| crystal | space group | case | theory | remark | calculated band gap [eV] | measured |
|---|---|---|---|---|---|---|
| Mg2YAg | #216 | (110) surface, 7.4 Å film | HSE06 | - | 0.00 | - |
| PtSnS | Pca21 | (100) surface, 6.1 Å film | HSE06 | - | 1.48 | - |
| ZnAl | #129 | (100) surface, 4.2 Å film | HSE06 | - | 0.00 | - |
| Ir4As4Te3Se | #146 | - | r2SCAN | - | 1.04 | - |
| Nb5In2 | #12 | - | HISS | - | 0.00 | - |
| Ag2CdSiS4 | Pmn21 | - | CAM-B3LYP | - | 5.08 | band gap 2.56 eV (powder, diffuse reflectance) |
| MgVN2 | R-3m | - | HSE06 | doubtful | 0.65 | - |
| CdInSbS | #160 | - | r2SCAN | - | 0.00 | - |
| Zr3C2N | - | slab model of the (10-10) surface, about 8 Å thick ({211} on the underlying cubic axes), with B for the outermost C | HSE06 | - | 0.00 | - |
| Mg5In | #155 | - | HSE06 | - | 0.00 | - |
| MgTiZn2 | Fm-3m | (110) surface, 8.9 Å film | HSE12 | - | 0.00 | - |
| Mg4Al3GaS10 | Cm | - | HSE06+D3(BJ) | - | 2.71 | - |
| Zr2VN2 | #12 | (001) surface, 11.0 Å film | PBEsol | - | 0.00 | - |
| Ti2Pd3Ag | P4/mmm | (101) surface, 11.0 Å film | mBEEF | - | 0.00 | - |
| Ir2Cu3Al3 | #156 | - | HISS | - | 0.00 | - |
| HfPt8 | I4/mmm | - | HSE06 | - | 0.00 | - |
| Ru2IrO6 | - | (0001) film, about 8 Å thick ({111} on the underlying cubic axes) | rMS-RPBEl | - | 0.00 | - |
| HgIn2PbCl4 | C2/m | (010) surface, 4.3 Å film | HSE06 | - | 3.57 | - |
| Ta2Co3Sn | - | (10-10) film, about 13 Å thick (on the ordered crystal's own axes), with Ni for the outermost Co | PBEsol | - | 0.00 | - |
| Ca2Pd2In | #15 | - | r2SCAN+SOC | - | 0.00 | - |
| Co2Ni3Al2 | #12 | (110) surface, 9.8 Å film | PBEsol | - | 0.00 | - |
| Sr2GeO4 | Fddd | - | HISS | - | 6.15 | - |
| MgLa2O4 | #64 | (110) surface, 5.0 Å film | HSE06 | - | 4.09 | - |
| LiEuO2 | #62 | (100) surface, 11.3 Å film | HSE06 | doubtful | 2.81 | - |
| WPt5Cu4 | P4/mmm | (110) surface, 5.9 Å film | vdW-DF | - | 0.00 | - |
| W2TiVO8 | #44 | (010) surface, 10.1 Å film | HSE06 | - | 0.00 | - |
| LaMoN3 | #11 | - | r2SCAN0 | - | 3.29 | - |
| Pd5Ni | R32 | (10-10) surface, 8.1 Å film | vdW-DF2 | - | 0.00 | - |
| SrO2 (strontium dioxide) | #71 | (100) surface, 6.3 Å film | optB88-vdW | - | 1.58 | - |
| Ti4CrN5 | #139 | (110) surface, 8.4 Å film | LDA | not the ground state | 0.00 | - |
| LaScPtNiZn4 | #38 | - | HSE06 | - | 0.00 | - |
| Ba2As | - | (100) film, about 10 Å thick, with Ca for the outermost Ba | HSE06 | - | 0.00 | - |